Simulation summary

formula; space group; case; functional; remark; result; measured
tetragonal BaMgBiF; P4/nmm; Cl_F, 1 in 8; r2SCAN meta-GGA; -; substitutional energy 2.5 eV; -
tetragonal TiMo8(110) surface; I4/mmm; 13.3 Å film; vdW-DF3-opt1; doubtful; density of electronic states g(E) within roughly 0.2 eV on either side of the Fermi level 0.812 states/eV per atom; -
monoclinic Fe2Co3PdPt; Cm; -; DFT (PBEsol); -; V/N 12 Å3/atom; -
Fe3Al2Si3; P-1; Ge substituting for Si (6-fold site), 1 in 12; HSE06 hybrid DFT; -; "theoretical largest gap near E_F 1.049 eV; theoretical electronic gap between occupied and empty levels 1.049 eV"; undoped Fe3Al2Si3 (P-1): band gap 0.18 eV (polycrystal, Arrhenius plot of resistivity)